Simulation summary

According to optB86b-vdW, the (010) ordered Sn₀.₅Ge₀.₅Te surface [Cm] (8.6 Å slab) has a conduction band minimum below the vacuum level of 4.15 eV.
At the PET-OMat-S (machine-learned potential) level, the (010) marcasite-type iron diphosphide surface [Pnnm] (14.0 Å slab) shows an E_surf of 1.68 J/m2.
At the r2SCAN meta-GGA level, the (101) bismuth oxyselenide surface [I4/mmm] (11.2 Å slab) (remark: doubtful: it includes the strain energy of another functional's geometry) shows an E_surf of 0.48 J/m2.
According to GGA-PBEsol, Au₅Sr [P6/mmm] has a DOS within ~0.4 eV of E_F of 0.362 states/eV per atom.
According to GGA-PBEsol, substitutional Zr on the Ta site (ZrTa) in M'-type yttrium tantalate (1 of 4 replaced) has a lattice parameter along the a axis of 5.139 Å, a b lattice parameter of 5.395 Å, a cell length c of 5.285 Å, a mean dopant–neighbour distance over the 6 closest atoms of 2.118 Å and a ΔV_atom/V_atom of 0.343 %.
According to DFT-LDA, an ultrathin sheet of 1T-hafnium diselenide (1L) has an ionisation energy of 5.58 eV.
According to GGA-PBE, the (110) surface of HfSnS4 [Imma] (5.1 Å film) (remark: doubtful: it includes the strain energy of another functional's geometry) has an E_surf of 0.34 J/m2.
At the GGA-PBEsol level, WFeCo2P2 [Pmn21] shows an E_form of -0.55 eV per atom.
According to GGA-PBEsol, the (100) ordered Zr₀.₅Ti₀.₅Si surface [Pmn2₁] (7.4 Å slab) has an E_surf of 2.08 J/m2.
According to GGA-PBEsol, the (100) WGeSi surface [P4/nmm] (6.5 Å slab) has an E_surf of 2.58 J/m2.
According to GGA-PBEsol, WTaSi₄ [Cmmm] has a lattice parameter along the a axis of 4.567 Å, a b lattice parameter of 7.966 Å, a cell length c of 4.568 Å, a density ρ of 9.533 g/cc, an average nearest-neighbor distance ⟨d_NN⟩ of 2.641 Å and a shortest interatomic distance of 2.640 Å.
At the revPBE+D3(BJ) level, the (110) surface of CuAlTe2 [I-42d] (8.6 Å film) shows a calculated direct band gap of 1.300 eV. Measurements on bulk CuAlTe2 (I-42d) find a band gap of 2.06 eV.
According to GGA-PBEsol, Co [Fm-3m] has a lattice parameter along the a axis of 3.461 Å, a density ρ of 9.446 g/cc, an average nearest-neighbor distance ⟨d_NN⟩ of 2.447 Å and a shortest interatomic distance of 2.447 Å. In the lab, it shows a = 3.548 Å (β (fcc), 298 K) and a density of 8.75 g/cm³ (β, fcc, 298 K).
According to r2SCAN meta-GGA, the (110) surface of purple plague (AuAl2) [Fm-3m] (10.7 Å film) (remark: doubtful: it includes the strain energy of another functional's geometry) has an E_surf of 1.31 J/m2.
At the SevenNet-l3i5 (machine-learned potential) level, substitutional F on the O site (FO) in Pd₃SrO₄ [Pm-3n] (1 of 16 replaced) shows a substitutional energy of -0.73 eV.
According to rev-vdW-DF2, a sheet of GeBiSbSe4 [R3m] (1 layer) has an E_form of -0.23 eV per atom.
According to r2SCAN meta-GGA, Hf2SnGeO8 [Immm] has a calculated bandgap of 2.69 eV.
At the DFT-LDA level, AlNiCoAs [Pmc2₁] shows a DOS within ~0.2 eV of E_F of 0.317 states/eV per atom.
According to GGA-PBE, substitutional Sb on the Te site (SbTe) (site 3 of 7) in Zn₂Hg₂Cd₃Te₇ [R3m] (with 4.76% antimony) has a lattice parameter along the a axis of 4.586 Å, a cell length c of 79.22 Å, a mean dopant–neighbour distance over the 4 closest atoms of 2.776 Å and a ΔV_atom/V_atom of -0.375 %.
According to GGA-PBE, a neutral Ni vacancy (VNi) in Al₃Ni₂Ti [P-3m1] (simulation box of 24 atoms) has an average outward movement of the atoms coordinating the defect site of -0.003 Å and a maximum change in position of a host atom of 0.038 Å.
According to GGA-PBEsol, a neutral Mg vacancy (site 2 of 4) in Mg6O5S [P2/m] (24-atom cell, from the pure elements) has a defect formation enthalpy ΔH_f of 5.82 eV.
According to GGA-PBEsol, the (010) surface of AlTaO4 [Pbcn] (16.9 Å film) has an average nearest-neighbor distance ⟨d_NN⟩ of 1.856 Å, a film thickness (nucleus to nucleus) of 15.73 Å and a shortest interatomic distance of 1.771 Å.
At the GGA-PBE level, Ta₂ScYO₈ [P1] (remark: doubtful: it includes the strain energy of another functional's geometry) shows a mixing energy relative to ScTaO₄ and YTaO₄ in the Pc structure of 29.84 meV/atom.
According to GGA-PBEsol, Fe substituting for Co in LaCoO3 [R-3c] (1 in 8) (remark: doubtful) has a DOS within ~0.4 eV of E_F of 0.547 states/eV per atom and a spin polarization ratio near the Fermi energy of -45.20 %.